Q: What does PBE+D3(BJ) give for NbPtTe4 (space group C2/m)?
A: The calculated band-gap energy is 0.00 eV.

Q: What does PBEsol give for β-molybdenum digermanide (under biaxial strain of +1% in the (001) plane)?
A: The volume per atom is 15.1 Å^3/atom.
In experiments on unstrained MoGe2 (Pnma), the volume is 15.65 Å³/atom (diffraction).

Task: estimate the HSE06@PBE result for Na5LiS6 (space group Amm2).
Answer: calculated lowest direct bandgap 2.712 eV

Q: What does HSE06@PBE give for Mo1 O8 Pb2 W1 (space group I4̄) (-1% uniaxial deformation along [110])?
A: The calculated lowest direct bandgap is 4.117 eV.

Q: What does r2SCAN give for Fe2CoPt (space group Amm2) (+3% uniaxial strain along [001])?
A: The density of states within about 0.4 eV of the Fermi energy is 0.697 states/eV per atom, the electron spin polarization in an energy window around E_F is -64.94 % and the largest atomic spin magnetic moment is 3.200 Bohr magnetons.

Q: What does GFN1-xTB (tight binding) give for C8 Si7 Zr1 (space group P3m1)?
A: The average electron effective mass is 5.15 mₑ.

Task: estimate the LDA result for C4 Ge4 Pb1 Si7 (space group P3m1).
Answer: density of states within about 0.4 eV of the Fermi energy 0.257 states/eV per atom

Task: estimate the RPBE+D3 result for Al4 As1 P3 (space group Pmm2) (remark: doubtful: it includes the strain energy of another functional's geometry).
Answer: energy difference ΔE with respect to the Amm2 ordered configuration -0.829 meV atom⁻¹

Q: What does PET-OMAD-S (machine-learned potential) give for tin monotelluride (SnTe) (space group Pm3̄m)?
A: The volume per atom is 27.5 Å^3/atom.
In the lab, SnTe (Fm-3m) shows a volume of 31.11 Å³/atom (diffraction).

Task: estimate the PBE result for diplatinum silicide (Pt₂Si) (space group P6₃/mmc) (pressure: 16 GPa).
Answer: volume per atom 14.0 Å^3/atom
Experiment gives Pt2Si (I4/mmm) at ambient pressure a volume of 15.49 Å³/atom (diffraction).

Q: What does PBE+U give for Br1 Gd1 Mo1 O4 (space group P1̄)?
A: The unit cell dimension a is 7.082 Å, the lattice parameter b is 7.407 Å and the unit cell dimension c is 11.05 Å.

Q: What does AM05 give for NiPtGeSi (space group Pmn21) (on the lattice of IrPtGeSi)?
A: The density of states within about 0.2 eV of the Fermi energy is 0.354 states/eV per atom.

Q: What does r2SCAN+rVV10 give for face-centered cubic ruthenium metal?
A: The density of states within about 0.2 eV of the Fermi energy is 1.026 states/eV per atom, the Fermi-surface average of v_F is 7.134 10⁵ m/s, the Hill shear modulus is 206.0 GPa, the VRH Young's modulus is 515.1 GPa, the elastic stiffness constant C11 is 522.8 GPa and the elastic stiffness constant C12 is 253.5 GPa.
Measurements on Ru (P63/mmc) find a shear modulus of 172 GPa. Measurements on Ru (hcp, P63/mmc) find a Young's modulus of 414 GPa (293 K, static).

Q: What does PET-OMat-S (machine-learned potential) give for Pb2 S1 Se1 (space group R3̄m)?
A: The heat of formation is -0.56 eV per atom.

Q: What does SevenNet-0 (machine-learned potential) give for HfTaNb2N4 (space group P4/mmm)?
A: The elastic stiffness constant C44 is 33.60 GPa, the Poisson's ratio (Voigt–Reuss–Hill average) is 0.381, the longitudinal acoustic velocity (polycrystalline average) is 5.759 km s⁻¹, the S-wave velocity of the polycrystalline material is 2.524 km s⁻¹ and the Debye temperature Θ_D from the average sound velocity is 376.3 K.

Task: estimate the PBEsol result for Nb1 P1 Si1 (space group P4/nmm) (fixed NbSiAs cell).
Answer: bulk modulus K 135 GPa

Task: estimate the PBE+D3 result for Bi3 Sb1 Te6 (space group R3m) (under biaxial strain of +0.5% in the (001) plane).
Answer: calculated band-gap energy 0.17 eV

Q: What does SevenNet-l3i5 (machine-learned potential) give for Co1 Ir1 Mo1 Ni1 (space group Pmmm)?
A: The Hill shear modulus is 92.20 GPa, the VRH Young's modulus is 247.8 GPa, the Poisson's ratio (Voigt–Reuss–Hill average) is 0.344, the longitudinal acoustic velocity (polycrystalline average) is 5.433 km s⁻¹, the S-wave velocity of the polycrystalline material is 2.651 km s⁻¹ and the Debye temperature Θ_D from the average sound velocity is 378.6 K.

Task: estimate the LDA result for Al1 B2 Ga1 N4 (space group P3m1).
Answer: directional harmonic mean hole mass ⟨1/m_h*⟩⁻¹ 0.839 mₑ

Q: What does PBEsol give for low quartz (silicon dioxide) (-1% uniaxial deformation along [0001])?
A: The lowest zone-centre optic mode frequency (negative when imaginary) is 125.3 cm^-1, the average high-frequency dielectric constant is 2.490, the n_avg (long-wavelength limit, mean over directions) is 1.578 and the refractive index difference n_e − n_o is 0.006.
Measurements on unstrained SiO2 (quartz, P3121) find a refractive index of 1.553 (at 589.3 nm, 293 K) and a size of the birefringence of 0.009 (approximate value). Measurements on unstrained SiO2 (α-quartz, P3121) find an electronic permittivity of 2.4.

Task: estimate the PBE result for Hf3SnO8 (space group Amm2).
Answer: volumetric mass density 9.461 g/cm³, ⟨d_NN⟩ 2.049 Å, unit cell dimension a 3.573 Å, lattice parameter b 7.235 Å, unit cell dimension c 10.62 Å and average distance from the Sn site to its 4 nearest neighbors 2.065 Å

Q: What does PBE give for Ga2 Sr1 Zn2 (space group P4/nmm)?
A: The density of states within about 0.2 eV of the Fermi energy is 0.356 states/eV per atom.

Task: estimate the PET-OMat-S (machine-learned potential) result for Co2 Hg9 K1 (space group P6/mmm).
Answer: lowest zone-centre optic mode frequency (negative when imaginary) 25.59 cm^-1

Task: estimate the PBE result for Cr3 Li2 Mn1 O8 (space group P6₃mc) (fixed Li₂MnV₃O₈ cell).
Answer: density of states within about 0.4 eV of the Fermi energy 0.364 states/eV per atom, electron spin polarization in an energy window around E_F 98.10 % and largest atomic spin magnetic moment 3.311 Bohr magnetons